Calculated properties

Ta2SiC in P63/mmc by r2SCAN -> bulk modulus K 237 GPa
Cs1 F5 Te1 in Pnma by r²SCAN+rVV10 -> bulk modulus K 18 GPa
La3 Zn11 in Immm by r²SCAN+rVV10 -> bulk modulus K 75 GPa
BaGeTeO6 in P312 by r2SCAN -> bulk modulus K 106 GPa
ordered Ta0.5Nb0.5Te2 in P1 by r²SCAN+D4 -> bulk modulus K 38 GPa
monoclinic SrIrO3 by PBEsol -> bulk modulus K 160 GPa; vs lab value: SrIrO3 (Pnma): bulk modulus = 187.1 GPa
Au1 B1 Pd4 in C2/m by r2SCAN -> bulk modulus K 168 GPa
As1 Cd1 K1 in P4/nmm by r²SCAN+rVV10 -> bulk modulus K 33 GPa
Mn7 Na32 O32 Ti1 in P1 by r²SCAN+U -> bulk modulus K 59 GPa
Cd1 Ge2 P4 Zn1 in I-4 by r2SCAN -> bulk modulus K 79 GPa
Al1 Nb5 Sn2 in I4/mcm by r2SCAN -> bulk modulus K 165 GPa
Cd6 Si1 Te8 in F-43m by r²SCAN+rVV10 -> bulk modulus K 32 GPa
Cl6 Cs2 Li1 Tb1 in Fm-3m by r²SCAN+rVV10 -> bulk modulus K 26 GPa
Ge2 P1 Pd8 in C2/m by r2SCAN -> bulk modulus K 166 GPa
CuPt2S4 in P2/m by r2SCAN -> bulk modulus K 101 GPa
Hf1 O6 Ra4 in R-3c by r2SCAN -> bulk modulus K 75 GPa
Ba2CdAs2 in Cmc21 by r²SCAN+rVV10 -> bulk modulus K 40 GPa
NaCrSi2O6 pyroxene by r²SCAN+U -> bulk modulus K 133 GPa; vs lab value: bulk modulus = 134 GPa (with a fitted pressure derivative of 2.0, by high-pressure x-ray diffraction, on a single crystal)
Ti3W2MoB4 in Amm2 by r2SCAN -> bulk modulus K 265 GPa
Ge1 In32 P31 in P-43m by r²SCAN+rVV10 -> bulk modulus K 70 GPa
Y2FeCrO6 in P21/c by r²SCAN+rVV10 -> bulk modulus K 205 GPa
Fe1 Zn7 in Fm-3m by r2SCAN -> bulk modulus K 102 GPa
Ga1 S1 Y2 in Cmcm by r2SCAN -> bulk modulus K 84 GPa
As2 S1 Te2 in R-3m by r2SCAN -> bulk modulus K 26 GPa